Compound & Symmetry & Functional & Resistivity at 300 K [μΩ cm] & measured \\
\hline
RhPdPb4 & I422 & r2SCAN & 45.5 & - \\
Au$_3$Cd intermetallic & Pm$\bar{3}$m & r2SCAN & 6.3 & - \\
Sc$_2$ON & I4$_1$/amd & PBEsol & 10.7 & - \\
Th2Ag & I4/mcm & r2SCAN & 56.9 & - \\
Zr$_2$CSe MAX phase & - & r2SCAN & 18.2 & resistivity 157 μΩ cm (211 MAX phase, hexagonal, ceramic, 98.3% dense, 293.15 K, four-probe) \\
cesium copper silicide CsCu$_2$Si & R$\bar{3}$m & PBEsol & 25.4 & - \\
Lu$_2$PtZn intermetallic & Fm$\bar{3}$m & PBEsol & 23.2 & - \\
Sc$_3$CBi & Pm$\bar{3}$m & r2SCAN & 34.8 & - \\